MgZn5S4Se2 (P3m1) by r2SCAN meta-GGA => orientationally averaged effective hole mass (harmonic average) 0.459 m0
ordered ZnSe0.125S0.375Te0.5 (C2) by r2SCAN meta-GGA => orientationally averaged effective hole mass (harmonic average) 0.337 m0
Pd4NiAgSn2 (Pmmm) by HISS => cell volume per atom 15.7 Å^3/atom
Co4TaTi3Si4 (Pmm2) by HISS => calculated energy band gap 0.00 eV
θ-Ni2Si (P63/mmc) by GFN1-xTB (tight binding) => cell volume per atom 12.7 Å^3/atom [expt.: volume = 10.51 Å³/atom (diffraction)]
Al5Ti4Pt (P4/m), uniaxial strain ε = -1.2% along [001] by r2SCAN meta-GGA => density of states within about 0.2 eV of the Fermi energy 0.554 states/eV per atom, energy relative to the unstrained structure 0.845 meV per atom, uniaxial stress σ (positive in tension) -0.932 GPa
VHfSi4C6 (Cm) by r2SCAN meta-GGA => calculated energy band gap 0.00 eV
Co2B (I4/mcm), under 2.5 GPa pressure by r2SCAN meta-GGA => calculated energy band gap 0.00 eV [expt.: Co2B (I4/mcm) at ambient pressure: band gap = 0 eV (a metal, no gap)]
ordered GaP0.5Sb0.5 (Pmc21) by DFT-LDA (remark: doubtful: it includes the strain energy of another functional's geometry) => E_f -0.21 eV per atom
Ga4BaO7 (Pmn21) by SevenNet-l3i5 (machine-learned potential) (remark: without LO-TO splitting) => highest Γ-point phonon frequency 733 cm⁻¹
Cr4CoNiB4 (Pmmm) by r2SCAN meta-GGA => density of states within about 0.2 eV of the Fermi energy 0.642 states/eV per atom
ZnNi6Sc (P-6m2) by rev-vdW-DF2 => density of states within about 0.2 eV of the Fermi energy 1.012 states/eV per atom, near-E_F spin polarization -49.66 %, maximum local spin moment 0.256 μ_B
Bi2MgO4 (C2/m) by GGA-PBEsol (remark: doubtful) => electron effective mass 0.69 m0
CsGeSbI6 (P312) by HSE06 hybrid DFT => cell volume per atom 51.0 Å^3/atom
LaF2I (R-3m), +3% equibiaxial strain in (0001), other strain components zero by r2SCAN+D3(BJ) => energy relative to the unstrained structure 18.05 meV per atom, average in-plane normal stress (+ tensile, − compressive) 4.335 GPa
Ta2TiSiC4 (P3m1) by HSE06 hybrid DFT => lowest optical phonon frequency at Γ (imaginary shown as negative) 72.77 cm⁻¹
Pb3Mg3Se5Te (P3m1) by AM05 (remark: doubtful: it includes the strain energy of another functional's geometry) => E_f -0.69 eV per atom
HfAg3NaTe4 (P-43m), uniaxial strain ε = +0.8% along [001] by GLLB-SC => orientationally averaged effective hole mass (harmonic average) 0.539 m0
InFe6Ge (P4/mmm) by r2SCAN meta-GGA => magnetic moment per atom 1.92 μB per atom
TaCs2Br6 (Fm-3m) by PET-MAD-S 1.6 (machine-learned potential) => polycrystalline longitudinal elastic wave velocity v_l 2.086 km s⁻¹, isotropic aggregate V_S 1.226 km s⁻¹, θ_D^el 123.8 K
Mn3GeTe4 (I-42m), at the lattice parameters of Cu3GeTe4 by r2SCAN meta-GGA => density of states within about 0.2 eV of the Fermi energy 0.533 states/eV per atom, near-E_F spin polarization -78.28 %, maximum local spin moment 4.136 μ_B
Ni3PtSi2 (P-6m2), under 4.5 GPa pressure by r2SCAN meta-GGA => unit-cell parameter a 3.978 Å, lattice parameter c 5.101 Å, theoretical density 10.15 g/cc, average nearest-neighbour interatomic distance 2.337 Å, min. Pt–1NN distance 2.297 Å, first-shell Pt bond distance (max.) 2.660 Å
Sn2SeTe (Cm), on the lattice of Pb2SeTe by rev-vdW-DF2 => onset of the high-absorption region (α ≥ 10/μm) 1.060 eV, reflectance (589 nm) 56.76 %, index of refraction at 589 nm 4.337, extinction coefficient κ (λ = 589 nm) 3.411, index of refraction at 193 nm 0.883, extinction coefficient κ (λ = 193 nm) 1.673
NiAuPt4Co2 (P4mm) by HSE06 hybrid DFT => calculated energy band gap 0.00 eV